First-principles data

Compound  Space group  experiment  Functional  Result
ordered In0.75Al0.25Sb0.625As0.375  C2  -  PBE  volumetric mass density 5.089 g/cm^3; mean distance to the closest neighbouring atom 2.658 Å; cell length a 9.011 Å; lattice parameter b 12.71 Å; length of lattice vector c 8.983 Å; interaxial angle β in the conventional cell 90.05 °
ordered BiSbTe0.5Se2.5  Pm  -  PBE+D3(BJ)  volumetric mass density 6.986 g/cm^3; mean distance to the closest neighbouring atom 2.875 Å; cell length a 7.146 Å; lattice parameter b 4.127 Å; length of lattice vector c 9.834 Å; interaxial angle β in the conventional cell 103.9 °
Mn5HfAs4  Cm  -  PBEsol  volumetric mass density 8.634 g/cm^3; mean distance to the closest neighbouring atom 2.443 Å; cell length a 12.73 Å; lattice parameter b 3.488 Å; length of lattice vector c 8.780 Å; interaxial angle β in the conventional cell 132.0 °
In3Al3SbAs4P  Cm  -  PBEsol  volumetric mass density 4.700 g/cm^3; mean distance to the closest neighbouring atom 2.480 Å; cell length a 7.196 Å; lattice parameter b 12.54 Å; length of lattice vector c 6.876 Å; interaxial angle β in the conventional cell 90.10 °
ordered NaO3I0.75Br0.25  R3  -  PBEsol  volumetric mass density 4.002 g/cm^3; mean distance to the closest neighbouring atom 1.910 Å; cell length a 9.542 Å; length of lattice vector c 11.75 Å; mean bond length at the Br site for 3-fold coordination 1.688 Å; mean bond length at the I site for 3-fold coordination 1.830 Å
LiSc2NbO6  Pm  -  PBEsol  volumetric mass density 3.507 g/cm^3; mean distance to the closest neighbouring atom 1.950 Å; cell length a 5.358 Å; lattice parameter b 3.421 Å; length of lattice vector c 7.753 Å; interaxial angle β in the conventional cell 107.8 °
orthorhombic NiTiSi  Pnma  a = 6.139 Å (powder, Guinier X-ray diffraction, on the paper's own axes)  PBE  volumetric mass density 5.634 g/cm^3; mean distance to the closest neighbouring atom 2.401 Å; cell length a 6.161 Å; lattice parameter b 3.665 Å; length of lattice vector c 7.031 Å; mean bond length at the Si site for 9-fold coordination 2.488 Å
Ti2S3Te  P3m1  -  PBE+D3(BJ)  volumetric mass density 4.436 g/cm^3; mean distance to the closest neighbouring atom 2.482 Å; cell length a 3.364 Å; length of lattice vector c 12.21 Å; mean bond length at the S site for 3-fold coordination 2.422 Å